[r2SCAN meta-GGA] KCuTe in P63/mmc: optical dielectric constant = 6.52, frequency of the lowest-lying optic mode at the zone centre = 42 cm⁻¹, ω_max(Γ) with LO–TO splitting = 189 cm⁻¹
[r2SCAN meta-GGA] RbTh2PdAs3 in P-6m2: optical dielectric constant = 12.42
[r2SCAN meta-GGA] Na2S2O8 in P-1: optical dielectric constant = 2.32, frequency of the lowest-lying optical mode = 93 cm⁻¹, ω_max(Γ) with LO–TO splitting = 1335 cm⁻¹, frequency ω for in-phase motion of sodium and its periodic copies = 178 cm⁻¹
[r2SCAN meta-GGA] LiZr2N3 in Immm: optical dielectric constant = 8.90, frequency of the lowest-lying optic mode at the zone centre = 152 cm⁻¹, ω_max(Γ) with LO–TO splitting = 723 cm⁻¹, mean infrared-active phonon frequency = 235 cm⁻¹
[r2SCAN meta-GGA] Ca2MgP2 in Pnma: optical dielectric constant = 7.22
[r2SCAN meta-GGA] breyite (CaSiO3): optical dielectric constant = 2.80, frequency of the lowest-lying optical mode = 80 cm⁻¹, ω_max(Γ) with LO–TO splitting = 1103 cm⁻¹, Pekar factor 1/ε_∞ − 1/ε_0 = 0.241
[r2SCAN meta-GGA] Rb2LiGaF6 in Fm-3m: optical dielectric constant = 2.19, frequency of the lowest-lying optic mode at the zone centre = 111 cm⁻¹, ω_max(Γ) with LO–TO splitting = 508 cm⁻¹, mean infrared-active phonon frequency = 172 cm⁻¹
[r2SCAN meta-GGA] Nd2TiN2S2 in Fmm2: optical dielectric constant = 9.43, frequency of the lowest-lying optical mode = 96 cm⁻¹, ω_max(Γ) with LO–TO splitting = 638 cm⁻¹, greatest of the three principal refractive indices = 3.19, maximum principal value of the titanium Born effective charge tensor = 8.53 e
[r2SCAN meta-GGA] K3(CO3)F in R-3c: optical dielectric constant = 2.20, frequency of the lowest-lying optic mode at the zone centre = 75 cm⁻¹, ω_max(Γ) with LO–TO splitting = 1459 cm⁻¹
[r2SCAN meta-GGA] NbSiO3(PO4) in P21: optical dielectric constant = 2.89, frequency of the lowest-lying optic mode at the zone centre = 75 cm⁻¹, ω_max(Γ) with LO–TO splitting = 1279 cm⁻¹
[r2SCAN meta-GGA] cubic BaSnO3 in Pm-3m: optical dielectric constant = 4.35, frequency of the lowest-lying optic mode at the zone centre = 132 cm⁻¹, ω_max(Γ) with LO–TO splitting = 710 cm⁻¹, mean infrared-active phonon frequency = 183 cm⁻¹ [experimental value: electronic permittivity = 4.3 (cubic perovskite, single crystal, 300 K, spectroscopic ellipsometry)]
[r2SCAN meta-GGA] elpasolite Cs2KBiCl6: optical dielectric constant = 2.76